First-principles data

| formula | space group | system | theory | remark | result | lab value |
|---|---|---|---|---|---|---|
| GdCo<sub>9</sub>In<sub>4</sub> | I4/mcm, no. 140 | - | PBE+U | - | largest atomic spin magnetic moment 6.990 μ_B | - |
| LiFeS<sub>2</sub> | C2/m, no. 12 | - | GGA-PBEsol | not the ground state | largest atomic spin magnetic moment 0.986 μ_B | - |
| Ta<sub>3</sub>Mn<sub>2</sub>Co<sub>5</sub>B<sub>5</sub> | Pmmn, no. 59 | - | GGA-PBE | - | largest atomic spin magnetic moment 1.710 μ_B | - |
| cobalt bromide | P-3m1, no. 164 | - | r2SCAN+rVV10 | - | largest atomic spin magnetic moment 2.582 μ_B | ordered moment 2.8 μB (hexagonal, for Co, neutron diffraction) |
| Cd2FeO6 | - | sheet | HSE06 hybrid DFT | - | largest atomic spin magnetic moment 3.181 μ_B | - |
| potassium chromium disulfide | R-3m, no. 166 | -3.6% biaxial strain in the (0001) plane | TASK | - | largest atomic spin magnetic moment 3.046 μ_B | unstrained KCrS2 (R-3m): ordered moment 3.04 μB (powder, for Cr, neutron diffraction) |
| K4CoZn3F12 | Cmmm | - | PBE+U | - | largest atomic spin magnetic moment 2.800 μ_B | - |
| RbAgVF<sub>6</sub> | Imma, no. 74 | - | PBE+U | - | largest atomic spin magnetic moment 1.220 μ_B | - |
| H12CuGeN2O6 | P-1 | on the lattice of H12CuSnN2O6 | r2SCAN meta-GGA | - | largest atomic spin magnetic moment 0.657 μ_B | - |
| olivine LFP | - | - | PBE+D2 | not the ground state | largest atomic spin magnetic moment 3.336 μ_B | ordered moment 4.09 μB (for Fe) |
| MgTi<sub>2</sub>O<sub>4</sub> | Fd-3m, no. 227 | - | HSE06 hybrid DFT | - | largest atomic spin magnetic moment 0.649 μ_B | - |
| double perovskite LiLa<sub>2</sub>RuO<sub>6</sub> | - | -1.5% biaxial strain in the (100) plane | GGA-PBE | not the ground state | largest atomic spin magnetic moment 1.902 μ_B; strain energy 3.616 meV atom⁻¹; average in-plane stress (σ<sub>xx</sub> + σ<sub>yy</sub>)/2 (tensile > 0) -2.816 GPa | unstrained LiLa2RuO6 (P21/c): ordered moment 2.2 μB (powder, for Ru, neutron diffraction) |
| KNiP<sub>3</sub>O<sub>9</sub> | R3, no. 146 | - | PBE+U | - | largest atomic spin magnetic moment 1.830 μ_B | - |
| RbK7Co2O6 | C2/m | - | r2SCAN meta-GGA | - | largest atomic spin magnetic moment 2.510 μ_B | - |
| pyrochlore Y<sub>2</sub>Mn<sub>2</sub>O<sub>7</sub> | - | spins alternating (001) planes | GGA-PBEsol | - | largest atomic spin magnetic moment 2.418 μ_B; total energy relative to the ferromagnetically initialized calculation -0.36 meV per Mn atom | - |
| KBi<sub>5</sub>V<sub>4</sub>O<sub>18</sub> | Cm, no. 8 | - | PBE+U | - | largest atomic spin magnetic moment 0.000 μ_B | - |
| pyrophanite (manganese titanate) | R-3, no. 148 | - | rSCAN | - | largest atomic spin magnetic moment 4.039 μ_B | ordered moment 4.55 μB (powder, for Mn, 4.2 K, neutron diffraction) |
| MnVO3 | R-3 | at 1.5 GPa | r2SCAN meta-GGA | - | largest atomic spin magnetic moment 4.301 μ_B | - |
| Mn<sub>2</sub>TeSe | R-3m, no. 166 | - | GGA-PBEsol | - | largest atomic spin magnetic moment 3.990 μ_B | - |
| praseodymium chromite | Pm-3m, no. 221 | - | GGA-PBEsol | - | largest atomic spin magnetic moment 2.354 μ_B | PrCrO3 (Pnma): ordered moment 2.34 μB (for Cr, at 10 K, by neutron diffraction, on a powder) |
| NaTiSSe | Pmm2, no. 25 | +1% biaxial strain in the (001) plane | HSE06 hybrid DFT | - | largest atomic spin magnetic moment 0.965 μ_B | - |
| ScCd<sub>3</sub>MnO<sub>6</sub> | R-3c, no. 167 | - | PBE+U | - | largest atomic spin magnetic moment 3.960 μ_B | - |
| CaRuO<sub>2</sub>Se | P4/mmm, no. 123 | at 15 GPa | GGA-PBEsol | doubtful | largest atomic spin magnetic moment 0.001 μ_B | - |
| Gd<sub>3</sub>Co<sub>3</sub>Ga | Cmcm, no. 63 | - | PBE+U | - | largest atomic spin magnetic moment 7.010 μ_B | - |